First-principles data

[PBEsol] MnNiAsBr (space group P3m1), at 8 GPa: lattice constant a = 3.431 Å, lattice constant c = 5.977 Å, density = 7.315 g/cm³, mean distance to the nearest neighbour = 2.409 Å, shortest distance from Ni to its first shell of neighbours = 2.314 Å, longest distance from Ni to its first shell of neighbours = 2.628 Å
[PBE] wurtzite GaSb (space group P63mc): lattice constant a = 4.380 Å, lattice constant c = 7.219 Å, density = 5.301 g/cm³, mean distance to the nearest neighbour = 2.688 Å, shortest distance from Ga to another atom = 2.688 Å [measured: GaSb (zincblende, F-43m): density = 5610 kg/m³ (298 K)]
[PBEsol] MnCoNi2 (space group Pmmm), +1% uniaxial strain along [001]: lattice constant a = 2.463 Å, lattice constant b = 3.485 Å, lattice constant c = 4.990 Å, density = 8.964 g/cm³, mean distance to the nearest neighbour = 2.450 Å, shortest distance from Co to its first shell of neighbours = 2.458 Å
[rev-vdW-DF2] In4C2Sn (space group R3m), ε_biax = +4.5% in the (0001) plane: lattice constant a = 3.751 Å, lattice constant c = 39.89 Å, density = 6.169 g/cm³, mean distance to the nearest neighbour = 2.535 Å, shortest distance from Sn to its first shell of neighbours = 2.919 Å, longest distance from Sn to its first shell of neighbours = 2.919 Å
[PBE] MgY4ScOs2 (space group R-3m), at 4.5 GPa: lattice constant a = 4.935 Å, lattice constant c = 24.31 Å, density = 7.825 g/cm³, mean distance to the nearest neighbour = 3.001 Å, shortest distance from Os to its first shell of neighbours = 2.988 Å, longest distance from Os to its first shell of neighbours = 3.537 Å
[PBEsol] dyscrasite (Ag3Sb) (space group Pmm2): lattice constant a = 3.153 Å, lattice constant b = 4.683 Å, lattice constant c = 5.104 Å, density = 9.814 g/cm³, mean distance to the nearest neighbour = 2.899 Å, shortest distance from Sb to its first shell of neighbours = 2.932 Å [measured: a = 2.979, b = 4.813, c = 5.215 Å (diffraction, on the paper's own axes), density = 9.72 g/cm³ (dyscrasite, calculated from X-ray cell)]
[LDA] Y3C2Br (space group P-3m1), ε_biax = -0.75% in the (0001) plane: lattice constant a = 3.590 Å, lattice constant c = 9.833 Å, density = 5.609 g/cm³, mean distance to the nearest neighbour = 2.511 Å, shortest distance from Br to its first shell of neighbours = 3.048 Å, longest distance from Br to its first shell of neighbours = 3.048 Å
[PBE] MoW2O9 (space group Cmmm), ε_biax = -1% in the (010) plane: lattice constant a = 7.385 Å, lattice constant b = 12.93 Å, lattice constant c = 3.791 Å, density = 5.573 g/cm³, mean distance to the nearest neighbour = 1.903 Å, shortest distance from W to its first shell of neighbours = 1.896 Å
[PBE] Ba2NbSnO6 (space group P4/mmm): lattice constant a = 4.202 Å, lattice constant c = 8.481 Å, density = 6.457 g/cm³, mean distance to the nearest neighbour = 2.235 Å, shortest distance from Nb to its first shell of neighbours = 1.965 Å, longest distance from Nb to its first shell of neighbours = 2.101 Å
[PBEsol] Sn2Si4C3Ge3 (space group P3m1): lattice constant a = 3.638 Å, lattice constant c = 18.27 Å, density = 4.788 g/cm³, mean distance to the nearest neighbour = 2.137 Å
[PBEsol] Zn2SeTe (space group P3m1): lattice constant a = 4.135 Å, lattice constant c = 6.796 Å, density = 5.566 g/cm³, mean distance to the nearest neighbour = 2.492 Å, shortest distance from Zn to its first shell of neighbours = 2.442 Å, longest distance from Zn to its first shell of neighbours = 2.630 Å
[PBEsol] AlIn5P6 (space group Cm), -3% uniaxial deformation along [001]: lattice constant a = 18.12 Å, lattice constant b = 4.112 Å, lattice constant c = 7.973 Å, density = 4.510 g/cm³, mean distance to the nearest neighbour = 2.467 Å, shortest distance from P to its first shell of neighbours = 2.360 Å
[PBE+D3(BJ)] ReWS4 (space group P-6m2): lattice constant a = 3.148 Å, lattice constant c = 11.97 Å, density = 8.053 g/cm³, mean distance to the nearest neighbour = 2.401 Å
[PBEsol] Nb2TaHfC4 (space group C2/m), ε_biax = -1% in the (001) plane: lattice constant a = 10.42 Å, lattice constant b = 3.136 Å, lattice constant c = 5.520 Å, density = 11.10 g/cm³, mean distance to the nearest neighbour = 2.214 Å, shortest distance from Nb to its first shell of neighbours = 2.205 Å
[rev-vdW-DF2] PbBr2 (space group Cmce), +1% biaxial strain in the (001) plane: lattice constant a = 4.505 Å, lattice constant b = 7.617 Å, lattice constant c = 12.85 Å, density = 5.529 g/cm³, mean distance to the nearest neighbour = 3.057 Å, shortest distance from Pb to its first shell of neighbours = 3.057 Å [measured: unstrained PbBr2 (Pnma): density = 6.66 g/cm³]
[PBEsol] W2CaSrO6 (space group P4/mmm): lattice constant a = 3.951 Å, lattice constant c = 7.900 Å, density = 7.964 g/cm³, mean distance to the nearest neighbour = 2.134 Å
[PBE] ordered AlSb0.5As0.5 (space group R3m), ε_biax = -1.6% in the (0001) plane: lattice constant a = 4.163 Å, lattice constant c = 20.94 Å, density = 3.974 g/cm³, mean distance to the nearest neighbour = 2.528 Å, shortest distance from Al to its first shell of neighbours = 2.485 Å, longest distance from Al to its first shell of neighbours = 2.686 Å
[PBEsol] MnS2 (space group Fd-3m), -0.75% uniaxial strain along [111]: lattice constant a = 9.346 Å, density = 3.875 g/cm³, mean distance to the nearest neighbour = 2.302 Å, shortest distance from Mn to its first shell of neighbours = 2.301 Å, longest distance from Mn to its first shell of neighbours = 2.305 Å, mean transverse strain = 0.143 % [measured: unstrained MnS2 (hauerite, Pa-3): density = 3.5 g/cm³ (specific gravity of natural mineral)]
[PBEsol] LiScAs2O7 (space group C2), +2.4% uniaxial strain along [100]: lattice constant a = 6.928 Å, lattice constant b = 8.549 Å, lattice constant c = 4.845 Å, density = 3.741 g/cm³, mean distance to the nearest neighbour = 1.765 Å, shortest distance from Li to its first shell of neighbours = 2.109 Å [measured: LiScAs2O7 (C2): a = 6.79, b = 8.532, c = 4.845 Å (single crystal, 293 K, single-crystal X-ray diffraction, on the paper's own axes)]
[r²SCAN] PtRu9 (space group P-6m2), pressure: 3 GPa: lattice constant a = 2.703 Å, lattice constant c = 21.43 Å, density = 13.53 g/cm³, mean distance to the nearest neighbour = 2.620 Å, shortest distance from Ru to its first shell of neighbours = 2.586 Å, longest distance from Ru to its first shell of neighbours = 2.765 Å
[PBEsol] ZnBa2Sb2 (space group Ibam), ε_biax = +0.5% in the (001) plane: lattice constant a = 7.170 Å, lattice constant b = 14.12 Å, lattice constant c = 6.895 Å, density = 5.554 g/cm³, mean distance to the nearest neighbour = 2.988 Å, shortest distance from Zn to its first shell of neighbours = 2.759 Å [measured: ZnBa2Sb2 (Ibam): a = 7.192, b = 14.133, c = 6.96 Å (200 K, diffraction, on the paper's own axes)]
[PBE] α-BiB3O6, ε_biax = +2.25% in the (100) plane: lattice constant a = 6.765 Å, lattice constant c = 6.848 Å, density = 4.375 g/cm³, mean distance to the nearest neighbour = 1.458 Å, shortest distance from B to its first shell of neighbours = 1.344 Å, longest distance from B to its first shell of neighbours = 1.509 Å [measured: BiB3O6 (monoclinic, C2): a = 7.116, b = 4.993, c = 6.508 Å (crystal structure from earlier work, on the paper's own axes); unstrained BiB3O6 (C2): density = 4.896 g/cm³]
[PBEsol] HfCaRb2Se4 (space group C2/m), +2.4% uniaxial deformation along [100]: lattice constant a = 16.16 Å, lattice constant b = 4.015 Å, lattice constant c = 7.190 Å, density = 5.107 g/cm³, mean distance to the nearest neighbour = 2.881 Å, shortest distance from Rb to its first shell of neighbours = 3.358 Å
[r2SCAN+rVV10] ordered In2S1.5Te1.5 (space group C2/m), ε_biax = -2% in the (100) plane: lattice constant a = 20.34 Å, lattice constant b = 3.885 Å, lattice constant c = 6.922 Å, density = 5.716 g/cm³, mean distance to the nearest neighbour = 2.654 Å, shortest distance from Te to its first shell of neighbours = 2.791 Å
[PBE+D3(BJ)] Sn2VS6 (space group P-3m1), -3% uniaxial deformation along [11-20]: lattice constant a = 3.539 Å, lattice constant c = 17.17 Å, density = 4.370 g/cm³, mean distance to the nearest neighbour = 2.489 Å, shortest distance from S to its first shell of neighbours = 2.403 Å, longest distance from S to its first shell of neighbours = 2.558 Å
[PBE+U] V2ZrCaO8 (space group I-4m2): lattice constant a = 7.097 Å, lattice constant c = 6.222 Å
[PBE] CuAu-type In0.5Ga0.5As: lattice constant a = 4.212 Å, lattice constant c = 5.994 Å, density = 5.222 g/cm³, mean distance to the nearest neighbour = 2.553 Å
[LDA] Al2NP (space group P3m1), pressure: 4.5 GPa: lattice constant a = 3.403 Å, lattice constant c = 16.98 Å, density = 2.895 g/cm³, mean distance to the nearest neighbour = 2.009 Å, shortest distance from N to its first shell of neighbours = 1.855 Å, longest distance from N to its first shell of neighbours = 2.017 Å
[PBE+D3(BJ)] CdSnS2 (space group R3m), -1.5% uniaxial strain along [1-100]: lattice constant a = 4.025 Å, lattice constant c = 22.64 Å, density = 4.581 g/cm³, mean distance to the nearest neighbour = 2.537 Å, shortest distance from Cd to its first shell of neighbours = 2.449 Å, longest distance from Cd to its first shell of neighbours = 2.451 Å
[PBEsol] cubic CdRbF3: lattice constant a = 4.422 Å, density = 4.895 g/cm³, mean distance to the nearest neighbour = 2.394 Å, shortest distance from Rb to its first shell of neighbours = 3.127 Å, longest distance from Rb to its first shell of neighbours = 3.127 Å [measured: a = 4.398 Å, density = 4.971 g/cm³ (perovskite (cubic), 298 K, X-ray)]
[PBEsol] ordered Ta0.5Nb0.5P (space group Pc), ε_biax = +1.5% in the (001) plane: lattice constant a = 4.758 Å, lattice constant b = 4.758 Å, lattice constant c = 6.051 Å, density = 8.854 g/cm³, mean distance to the nearest neighbour = 2.519 Å, shortest distance from P to its first shell of neighbours = 2.518 Å
[rev-vdW-DF2] Sn4AsF4Cl (space group Cm): lattice constant a = 9.526 Å, lattice constant b = 7.695 Å, lattice constant c = 5.804 Å, density = 5.178 g/cm³, mean distance to the nearest neighbour = 2.333 Å, β of the conventional cell = 94.58 °